First-principles data

## CsKLi2S2 in P4mm, on the lattice of CsKLi2Se2
HSE06 hybrid DFT results
calculated minimum direct energy gap: 3.203 eV

## magnesium aluminate spinel in Fd3̄m, cubic, -1.6% biaxial strain in the (111) plane
r2SCAN meta-GGA results
atomic volume: 9.2 Å³/atom
observed: unstrained MgAl2O4 (Fd-3m): volume 9.42 Å³/atom (diffraction)

## CsIrSe₂ in P3̄m1, trigonal
HSE06 hybrid DFT results
calculated VBM–CBM gap: 2.01 eV

## Cs₂PtCl₂Br₂ in Pmm2, orthorhombic, -3% biaxial strain in the (001) plane
HSE06 hybrid DFT results
minimum optical phonon frequency ω_min at the Γ point (imaginary modes negative): 47.45 cm-1

## Sr₂Mg₂SiGe in P4mm, tetragonal
optB88-vdW results
calculated VBM–CBM gap: 0.00 eV

## AuP in Imma, orthorhombic
DFT (PBEsol) results
remark: without LO-TO splitting
ω_max(Γ): 505 cm-1

## MgBe4SSe4 in I-4m2
r2SCAN meta-GGA results
remark: doubtful
m_e*: 0.39 m₀

## TeP₂O₆F₂ in P3̄, trigonal
HSE06+D3 results
calculated VBM–CBM gap: 5.13 eV

## Li₂Al₂SeS₃ in C2, monoclinic
HSE06 hybrid DFT results
mean bond length between the Li site and its 4 nearest neighbours: 2.470 Å

## V₃In in P4/mmm, tetragonal
r2SCAN+rVV10 results
density of electronic states g(E) within roughly 0.4 eV on either side of the Fermi level: 0.733 states/eV per atom

## In₄PAs₃ in Pm, monoclinic
DFT (PBEsol) results
Voigt–Reuss–Hill shear modulus: 26.66 GPa
VRH-averaged elastic modulus E: 69.30 GPa
Poisson's ratio from the Hill-averaged bulk and shear moduli: 0.299
Vickers hardness (empirical model): 4.026 GPa
longitudinal wave speed c_L in a polycrystal: 4.155 km/s
v_t (polycrystal): 2.223 km/s

## SnGeSi₂O₈ in Immm, orthorhombic
r2SCAN meta-GGA results
minimum optical phonon frequency ω_min at the Γ point (imaginary modes negative): 142.6 cm-1

## zinc tin nitride in R3̄m, rhombohedral
PET-OMat-S (machine-learned potential) results
formation energy: 0.25 eV atom⁻¹

## Mg4ZnCdSe6 in P1
r2SCAN meta-GGA results
formation energy: -1.24 eV atom⁻¹

## NaHClBr in Cm, +1.5% biaxial strain in the (100) plane
PET-OMAD-S (machine-learned potential) results
atomic volume: 25.8 Å³/atom

## CrFeCoSi in F4̄3m, cubic
r2SCAN meta-GGA results
formation energy: -0.18 eV atom⁻¹

## TaSe2H in R3m
MS-PBEl results
remark: doubtful: it includes the strain energy of another functional's geometry
formation energy: -0.68 eV atom⁻¹

## Ti₄Zr₄Bi₃Sb in Amm2, orthorhombic
HSEsol results
remark: doubtful: the cell and its end members may not have kept one structure
formation energy referenced to the I4/mmm phases of TiZrBi and TiZrSb: 2.039 meV atom⁻¹

## WFe3 in Pm-3m
DFT (PBEsol) results
density of electronic states g(E) within roughly 0.2 eV on either side of the Fermi level: 1.058 states/eV per atom
⟨v_F⟩: 3.089 10⁵ m/s
spin polarization ratio near the Fermi energy: -44.69 %
largest local magnetic moment (spin contribution): 0.663 μ_B

## YNi2Al in P4/mmm, on the lattice of ScNi2Al
r2SCAN+rVV10 results
density of electronic states g(E) within roughly 0.2 eV on either side of the Fermi level: 0.541 states/eV per atom
⟨v_F⟩: 5.180 10⁵ m/s

## LiAlS2 in I-42d
rev-vdW-DF2 results
atomic volume: 19.8 Å³/atom

## RuPdZn2 in P4/mmm
MS-B86bl results
atomic volume: 13.6 Å³/atom

## CeAgGe in P6₃mc, hexagonal
DFT (PBEsol) results
formation energy: -0.49 eV atom⁻¹

## In₃P₂Sb in I4̄m2, tetragonal
B3LYP results
calculated minimum direct energy gap: 0.833 eV

## KCuH₂ in C2/m, monoclinic, +2% uniaxial strain along [001]
PET-MAD-S 1.6+D3(BJ) (machine-learned potential) results
elastic strain energy: 0.840 meV atom⁻¹
uniaxial stress σ (positive in tension): 0.881 GPa

## Si₃Te₄ in R3̄m, rhombohedral, on the lattice of Ge3Te4
r2SCAN+rVV10 results
minimum optical phonon frequency ω_min at the Γ point (imaginary modes negative): 30.97 cm-1

## InAl₂AsPSb in C2, monoclinic
DFT (PBEsol) results
longitudinal wave speed c_L in a polycrystal: 4.965 km/s
v_t (polycrystal): 2.713 km/s
Debye characteristic temperature from elastic data: 306.1 K

## K2Pb2Se3 in C2/m
DFT (PBEsol) results
m_e*: 0.72 m₀

## ZrNbC₂ in R3m, rhombohedral
HSE06 hybrid DFT results
bulk modulus B: 262 GPa

## Mg₂AuAlTe₄ in I4̄2m, tetragonal
DD-PBE0 results
calculated VBM–CBM gap: 2.01 eV

## spinel silicon nitride, +2.4% uniaxial strain along [001], other dimensions held
HSE06 hybrid DFT results
calculated VBM–CBM gap: 4.53 eV
observed: unstrained Si3N4 (γ, spinel, Fd-3m): band gap 5.05 eV

## NbTaCN in P31m, trigonal
PET-OMat-S (machine-learned potential) results
C44: 155.9 GPa
Poisson's ratio from the Hill-averaged bulk and shear moduli: 0.266
longitudinal wave speed c_L in a polycrystal: 6.782 km/s
v_t (polycrystal): 3.827 km/s
Debye characteristic temperature from elastic data: 554.0 K